Computed values

CrSBr [Pmmn], no spin / optB88-vdW / energy relative to the FM-initialized state: 1080 meV per Cr atom
ZrVTe$_8$ [No. 89] / DFT-PBEsol / density of states within about 0.2 eV of the Fermi energy: 0.381 states/eV per atom / spin polarization near E$_F$: 17.01 % / maximum local spin moment: 0.626 Bohr magnetons
MgBi$_2$SnO$_6$ [No. 8] / DFT (LDA) (remark: doubtful: it includes the strain energy of another functional's geometry) / formation enthalpy: -1.67 eV per atom
CuSr2SbO6 [Fm-3m], +2% uniaxial deformation along [001] / DFT-PBEsol / ρ: 6.174 g/cc / mean NN distance: 2.106 Å / shortest Cu–neighbor distance in the first coordination shell: 1.922 Å / longest Cu–X distance (X = first-shell neighbor): 2.045 Å / mean ε$_{trans}$: -0.786 %
barium zincate [No. 152] / PBE+D3(BJ) / computed minimum direct band gap: 2.317 eV
MgZrInC [No. 187] / SevenNet-l3i5 (machine-learned potential) / formation enthalpy: -0.28 eV per atom
BaAl2SnO6 [R32], at 4.5 GPa / HSE06@PBE / computed band gap E$_g$: 1.65 eV
Sc$_2$O$_2$Te [No. 139] / revTPSS (remark: doubtful: it includes the strain energy of another functional's geometry) / formation enthalpy: -2.82 eV per atom
silver gallium oxide [No. 166], in the AgInO$_2$ lattice / DFT-r2SCAN / G$_{VRH}$: 15.41 GPa / aggregate Young's modulus Y (VRH): 42.28 GPa / single-crystal elastic constant C11: 64.40 GPa / single-crystal elastic constant C12: 54.22 GPa / single-crystal elastic constant C13: 15.34 GPa
In3Ga2Al2P7 [R3m], -1.2% biaxial strain in the (10-10) plane / DFT (LDA) / unit cell dimension a: 3.970 Å / unit-cell parameter c: 67.21 Å / ρ: 4.142 g/cc / mean NN distance: 2.365 Å / shortest Al–neighbor distance in the first coordination shell: 2.323 Å / longest Al–X distance (X = first-shell neighbor): 2.396 Å
LaRu$_2$Ge$_2$ [No. 139], (110) biaxial strain, ε = +1% / MACE-MPA-0 (machine-learned potential) / strain energy: 2.865 meV per atom / mean in-plane stress σ$_∥$ (positive = tensile): 2.337 GPa
TeMoO$_6$ [No. 99] / MACE-MPA-0 (machine-learned potential) / bulk modulus: 149 GPa
Cr2AgO4 [Fd-3m] / PBE+U / maximum local spin moment: 2.910 Bohr magnetons
rock-salt titanium nitride / DFT-PBE / formation enthalpy: -1.74 eV per atom [experimental value: formation enthalpy -334 kJ/mol]
ordered Ga$_{0.5}$In$_{0.5}$N [No. 166] / DFT (LDA) / computed band gap E$_g$: 0.38 eV [experimental value: Ga0.5In0.5N (alloy, wurtzite, P63mc): band gap 1.75 eV (film, 295 K, optical absorption)]
NaNiSe$_2$ [No. 15], (001) biaxial strain, ε = +1% / DFT-PBEsol / unit cell dimension a: 6.941 Å / lattice constant b: 9.965 Å / unit-cell parameter c: 5.256 Å / ρ: 4.763 g/cc / mean NN distance: 2.484 Å / shortest Ni–neighbor distance in the first coordination shell: 2.279 Å
GaSe, sheet, +1.6% biaxial strain in its plane / DFT-PBEsol / electron affinity (EA): 4.07 eV
Sc$_2$AlGaP$_4$ [No. 123] / PET-MAD-S 1.6 (machine-learned potential) / G$_{VRH}$: 53.22 GPa / aggregate Young's modulus Y (VRH): 134.3 GPa / single-crystal elastic constant C11: 186.9 GPa / single-crystal elastic constant C12: 59.91 GPa / single-crystal elastic constant C13: 42.84 GPa / single-crystal elastic constant C33: 182.6 GPa
boron nitride [No. 42], uniaxial [100] strain of +1.2% / GFN1-xTB (tight binding) (remark: doubtful) / m$_h$* (harmonic average over directions): 1.378 m_e
LaCrGe$_3$ [No. 194] / WC / magnetic moment: 0.25 μ_B/atom [experimental value: saturation moment per atom 0.25 μB (hexagonal)]
face-centered cubic rhodium / DFT-PBE / single-crystal elastic constant C44: 189.9 GPa [experimental value: C44 184 GPa (fcc, 300 K)]
copper tungsten sulfide, 2D sheet, isotropic in-plane strain of +1% / rev-vdW-DF2 (remark: without LO-TO splitting) / highest optical phonon frequency at Γ: 441 1/cm
Ga3Al2Sb5 [C2] / DFT-r2SCAN / m$_h$* (harmonic average over directions): 0.122 m_e
PbFCl [No. 194] / DFT-PBEsol (remark: doubtful) / electron effective mass m*: 0.59 m_e
AgAuO [No. 67], uniaxial [100] strain of +2.4% / DFT-PBE / m$_h$* (harmonic average over directions): 0.292 m_e
InGaO3 [R32], -0.5% biaxial strain in the (11-20) plane / optB88-vdW / electron effective mass m*: 0.16 m_e
In2B2P3As [Pmm2] / SCAN / computed band gap E$_g$: 0.00 eV
Mg$_5$SnO$_6$ [No. 8] / DFT (LDA) / electron effective mass m*: 0.58 m_e
Li2SbNbO6 [R-3], +2% uniaxial strain along [11-20], other dimensions held / DFT-PBEsol / mean NN distance: 1.984 Å / shortest Nb–neighbor distance in the first coordination shell: 1.978 Å / longest Nb–X distance (X = first-shell neighbor): 1.992 Å
Ta$_2$HfC$_3$ [No. 139] / DFT-PBEsol (remark: without LO-TO splitting) / highest optical phonon frequency at Γ: 655 1/cm
B-type scandium oxide, uniaxial [001] strain of +1.5% / DFT-PBEsol / unit cell dimension a: 13.10 Å / lattice constant b: 3.181 Å / unit-cell parameter c: 8.095 Å / ρ: 4.146 g/cc / mean NN distance: 2.067 Å / shortest O–neighbor distance in the first coordination shell: 2.028 Å [experimental value: unstrained Sc2O3 (monoclinic, C2/m): density 4.163 g/cm³]
Pd$_3$Nb$_2$Se$_8$ [No. 55] / PBE0 / computed band gap E$_g$: 1.78 eV